First-principles data

[PET-OMat-S (machine-learned potential)] WSiO4 in F-43m, No. 216: atomic volume = 23 Å³ per atom
[r2SCAN0] Ge2SbAlTe5 in P3m1, No. 156, +2% biaxial strain in the (0001) plane: calculated E_g (direct) = 1.184 eV
[GGA-PBEsol] AgFeO2 in R-3m: atomic volume = 11 Å³ per atom; vs measured: volume = 12.39 Å³/atom (diffraction)
[SevenNet-l3i5 (machine-learned potential)] Ni2Co2GeSi3 in Pm, No. 6 (remark: doubtful: it relaxed to a cell whose proportions differ from the given one's by over 8%): Hill-averaged shear modulus G_H = 47.53 GPa, E_VRH = 130.2 GPa
[MACE-MPA-0 (machine-learned potential)] TiBe2GeO6 in R3, No. 146: bulk elastic modulus = 73 GPa
[CHGNet 0.3.0+D3(BJ) (machine-learned potential)] hafnium diselenide in Pa-3, No. 205: Debye temperature (elastic) = 213.1 K
[r²SCAN] divanadium hydride in I4_1/amd, No. 141, -2% biaxial strain in the (001) plane: out-of-plane strain normal to (001) = 1.354 %
[HSE06@PBE] SnZrS4, atomically thin sheet, +0.75% uniaxial strain in its plane, at right angles to a shortest lattice vector: calculated electronic band gap = 1.1 eV
[GGA-PBE] KB2C6 in Amm2, No. 38: N(E) within ~0.2 eV of E_F = 0.229 states/eV per atom
[SevenNet-0 (machine-learned potential)] TlAgI2 in I4/mcm, No. 140, +0.5% biaxial strain in the (001) plane: atomic volume = 36 Å³ per atom; vs measured: unstrained TlAgI2 (I4/mcm): volume = 33.30 Å³/atom (diffraction)
[PET-MAD-S 1.6 (machine-learned potential)] SnSi2 in Imm2 (remark: without LO-TO splitting): ω_max(Γ) = 468 1/cm
[GFN1-xTB (tight binding)] Ti6CN5 in C2/m, No. 12, -3% biaxial strain in the (001) plane: atomic volume = 9 Å³ per atom